Calculated properties

LDA gives ZnSiN2 in R3m a bulk modulus of 198 GPa.

PET-OMAD-S (machine-learned potential) predicts that monoclinic Si$_{5}$C$_{4}$Ge in Cm has a bulk modulus of 173 GPa.

MACE-MPA-0 (machine-learned potential) predicts that orthorhombic GePb$_{3}$C$_{3}$Sn in Pmm2 has a bulk modulus of 79 GPa.

LDA predicts that trigonal SnGe$_{5}$C$_{6}$ in P31m has a bulk modulus of 188 GPa.

r2SCAN gives cubic Ca$_{6}$SnPbO$_{2}$ in Fm$\bar{3}$m a bulk modulus of 59 GPa.

MACE-MPA-0 (machine-learned potential) predicts that monoclinic Rb$_{2}$NaAgTi$_{2}$O$_{6}$ in C2 has a bulk modulus of 59 GPa.

LDA predicts that tetragonal SnSi$_{4}$Ge$_{5}$ in I$\bar{4}$ has a bulk modulus of 79 GPa.

SevenNet-0 (machine-learned potential) gives monoclinic SnSi$_{3}$CGe$_{3}$ in Cm a bulk modulus of 70 GPa.

r2SCAN gives cubic SrCa$_{4}$La$_{3}$ in Im$\bar{3}$m a bulk modulus of 21 GPa.

PET-OMat-S (machine-learned potential) gives Ag2Bi2SeS3 in R-3m a bulk modulus of 57 GPa.

MACE-MPA-0 (machine-learned potential) gives monoclinic Ga$_{5}$N$_{2}$Sb$_{3}$ in C2 a bulk modulus of 54 GPa.

r2SCAN gives cubic CsBa$_{3}$ in Fm$\bar{3}$m a bulk modulus of 6 GPa.

As measured, FeCo (Pm-3m) has a bulk modulus of 188 GPa (300 K). optB88-vdW gives B2 FeCo in Pm$\bar{3}$m a bulk modulus of 177 GPa.

In the lab, Se (P3121) shows a bulk modulus of 9.097 GPa. PBE+D3 predicts that Se in Pm-3m has a bulk modulus of 78 GPa.

r2SCAN+D3(BJ)-ATM predicts that trigonal MgZn$_{2}$Si$_{3}$N$_{6}$ in P31m has a bulk modulus of 183 GPa.

MACE-MPA-0 (machine-learned potential) predicts that monoclinic Ba$_{2}$SiGeO$_{6}$ in P2$_{1}$ has a bulk modulus of 51 GPa.